{"formula": "Al4Ga3YN8", "sg": "Cm", "xc": "MACE-MPA-0 (machine-learned potential)", "formation energy [eV per atom]": -1.03}
{"formula": "beta-SiC", "case": "(111) biaxial strain, ε = +1.5%", "experiment": "unstrained SiC (F-43m): volume 10.35 Å³/atom (diffraction)", "xc": "GFN1-xTB (tight binding)", "volume per atom [Å3/atom]": 11.5}
{"formula": "AlFe3O6", "sg": "R3", "xc": "PET-OMat-S (machine-learned potential)", "C44 [GPa]": 90.77, "VRH Poisson's ratio": 0.292, "polycrystalline longitudinal sound velocity [km/s]": 8.223, "polycrystalline shear wave velocity [km/s]": 4.454, "Debye temperature from elastic wave velocities [K]": 684.8}
{"formula": "NiCu3Sb3As5", "sg": "Pm", "xc": "r²SCAN", "computed electronic band gap [eV]": 0.00}
{"formula": "Mn2Sr3O5Br2", "sg": "I4/mmm", "xc": "GGA-PBEsol", "volume per atom [Å3/atom]": 16.3}
{"formula": "Hf6NiSb2", "sg": "P-62m", "case": "-1% biaxial strain in the (0001) plane", "xc": "PET-OMat-S (machine-learned potential)", "E(ε) − E(0) [meV per atom]": 2.243, "⟨σ∥⟩ (tension positive) [GPa]": -1.626}
{"formula": "Ge3Si7", "sg": "Cm", "case": "-1% biaxial strain in the (100) plane", "xc": "GGA-PBE", "maximum distance from Ge to its first-shell neighbors [Å]": 2.448, "(100) out-of-plane strain [%]": 0.508}
{"formula": "PbCdPt2Ce2", "sg": "Cm", "case": "biaxially strained by +4.5% in the (001) plane, cell otherwise fixed", "xc": "GGA-PBE", "magnetic moment per atom [μ_B/atom]": 0.26}
{"formula": "Pb2SSe", "sg": "Pmmn", "case": "on the lattice of Sn2SSe", "xc": "GGA-PBE", "average nearest-neighbor distance [Å]": 2.937, "⟨d⟩ from the Pb site to its 6 NNs [Å]": 2.974}
{"formula": "CuPt-ordered GaInSb2", "case": "at p = 1 GPa", "xc": "GGA-PBEsol", "volume per atom [Å3/atom]": 30.9}
{"formula": "Ni3PtGeSi3", "sg": "Pm", "xc": "LDA", "mean density of states in a window of roughly ±0.2 eV centred on EF [states/eV per atom]": 0.300}
{"formula": "ReMoTi2SeS7", "case": "nanosheet", "xc": "GGA-PBE", "remark": "doubtful", "electron work function [eV]": 5.77}
{"formula": "Nb2SrBa3O9", "sg": "P-3m1", "case": "sheared by +6.75% between the [1-100] and [11-20] axes", "xc": "GGA-PBEsol", "computed Eg (direct) [eV]": 2.861}
{"formula": "Hf3SiO8", "sg": "Immm", "case": "(100) biaxial strain, ε = -0.75%", "xc": "r²SCAN", "a-axis lattice constant [Å]": 6.203, "unit-cell edge length b [Å]": 6.514, "lattice parameter c [Å]": 6.577, "ρ_calc [g/cm^3]": 8.643, "average nearest-neighbor distance [Å]": 1.901, "d_min(Si–first shell) [Å]": 1.802}
{"formula": "In2Cu2S3Se", "sg": "C2", "xc": "GGA-PBE", "remark": "doubtful: it includes the strain energy of another functional's geometry", "formation energy [eV per atom]": -0.47}
{"formula": "Nb3Ta2P5", "sg": "C2/m", "xc": "SevenNet-l3i5 (machine-learned potential)", "bulk modulus K [GPa]": 145}